{"formula": "PbCdF4", "sg": "P4/mmm", "xc": "HSE06", "V/N [Å^3/atom]": 15.3}
{"formula": "SnSb (tin antimonide)", "sg": "R3m", "observed": "SnSb (Fm-3m): volume 28.79 Å³/atom (diffraction)", "xc": "rVV10", "V/N [Å^3/atom]": 36.2}
{"formula": "Mg2C3 (magnesium sesquicarbide)", "sg": "Pnnm", "case": "+1% biaxial strain parallel to (001)", "xc": "r2SCANh", "calculated energy gap [eV]": 2.42}
{"formula": "ZrFeC2", "sg": "P4/nmm", "xc": "PET-OMat-S (machine-learned potential)", "lowest zone-centre optic mode frequency (negative when imaginary) [cm⁻¹]": 106.1}
{"formula": "β-Zr", "sg": "Im-3m", "xc": "HSE06", "DOS near EF (about ±0.2 eV) [states/eV per atom]": 1.542, "⟨vF⟩ [10⁵ m/s]": 4.672}
{"formula": "AuCl3", "sg": "P21/c", "case": "-1% uniaxial strain along [100]", "observed": "unstrained AuCl3 (P21/c): volume 26.81 Å³/atom (diffraction)", "xc": "rev-vdW-DF2", "V/N [Å^3/atom]": 26.2}
{"formula": "rhombohedral sulfur", "sg": "R-3", "case": "ε_biax = -2.25% in the (11-20) plane, all other strains zero", "xc": "PET-MAD-S 1.6+D3(BJ) (machine-learned potential)", "elastic strain energy [meV/atom]": 2.041, "average in-plane stress (tensile positive) [GPa]": -0.668}
{"formula": "Ta4FeP", "sg": "P4/mcc", "case": "+2.4% biaxial strain in the (001) plane", "xc": "LDA", "DOS near EF (about ±0.4 eV) [states/eV per atom]": 0.907}